Task: estimate the DSH result for the point defect O$_{N}$ (next to 1 Al and 3 Ga) in ordered Ga$_{0.75}$Al$_{0.25}$N (Pmm2, orthorhombic) (1/16 substitution).
Answer: theoretical largest gap near E$_F$ 3.321 eV and theoretical HOMO-LUMO gap 0.000 eV
Experiment gives Ga0.75Al0.25N (alloy) an optical gap of 4.2 eV (film, nanostructure, 10 K, approximate absorption edge, waveguide layer in GaN quantum dot heterostructure, photoluminescence excitation).

Q: What does GGA-PBEsol give for the point defect Se$_{Br}$ (site 3 of 4) in Sc$_7$CBr$_{12}$ (R3, rhombohedral) (1/24 substitution)?
A: The ΔE$_{sub}$ is 0.68 eV.

Q: What does SOGGA give for Si substituting for Ge in L12 Ni3Ge (Pm-3m) (1 in 8)?
A: The DOS near E$_F$ (about ±0.4 eV) is 0.676 states/eV per atom.

Q: What does GGA-PBEsol give for Eu$_2$PBr (10$\bar{1}$0) (R$\bar{3}$m, rhombohedral) (7.3-Å-thick slab)?
A: The specific surface energy is 0.79 J/m^2.

Q: What does HSEsol give for the point defect V$_{Si}^{0}$ in BaCuSi (P4/nmm, tetragonal) (24-atom simulation cell)?
A: The DOS near E$_F$ (about ±0.4 eV) is 0.442 states/eV per atom.

Q: What does GGA-PBEsol give for the point defect Zr$_{Nb}$ in NbRuCo$_4$ (F$\bar{4}$3m, cubic) (1/4 substitution)?
A: The DOS near E$_F$ (about ±0.4 eV) is 1.312 states/eV per atom, the spin polarization around the Fermi energy is -38.80 %, the net spin magnetisation per cell is 23.89 Bohr magnetons and the largest local spin magnetic moment μ$_{spin}$ is 1.429 Bohr magnetons.

Q: What does GGA-PBEsol give for the point defect Ni$_{Se}$ (3-fold site) in Bi$_2$Se$_3$O$_{10}$ (C2/c, monoclinic) (1/6 substitution)?
A: The cell parameter a is 15.76 Å, the unit-cell edge length b is 7.685 Å, the unit-cell parameter c is 8.046 Å, the ⟨d$_{NN}$⟩ (dopant site, 3-fold coordination) is 1.730 Å and the relative change in volume per atom is 2.036 %.

Q: What does r²SCAN give for Sr$_3$In$_2$P$_4$ (001) (Pnnm, orthorhombic) (8.6-Å-thick slab)?
A: The ionization energy is 4.06 eV.

Task: estimate the GGA-PBEsol result for Li$_3$Ca$_2$Sc$_3$ (Amm2, orthorhombic) (remark: doubtful: the cell and its end members may not have kept one structure).
Answer: E$_{mix}$ (ref. Ca$_5$Sc$_3$ and Li$_5$Sc$_3$, both Cmmm) 33.83 meV per atom

Q: What does r²SCAN give for the point defect O$_{i}^{0}$ in double perovskite LiLa$_2$RuO$_6$ (40-atom simulation cell) (remark: not the ground state; doubtful: differences from other cells or methods may come from unequal k-meshes, smearings or other settings)?
A: The largest local spin magnetic moment μ$_{spin}$ is 1.719 Bohr magnetons.

Task: estimate the r²SCAN result for the point defect Co$_{Ca}$ in ilmenite-type CaSnO$_3$ (1/8 substitution).
Answer: theoretical largest gap near E$_F$ 2.063 eV and theoretical HOMO-LUMO gap 2.063 eV
When undoped CaSnO3 (R-3) is measured, the band gap is 4.4 eV (powder, optical absorption).

Task: estimate the GFN1-xTB (tight binding) result for InGa$_7$AsP$_7$ (Pmm2, orthorhombic) (dopants close together) (remark: doubtful: the cells may differ in a second way, such as a distortion that only some of them made, so their differences needn't come from the stated change).
Answer: E$_{int}$ of the pair (< 0 for attraction) 0.039 eV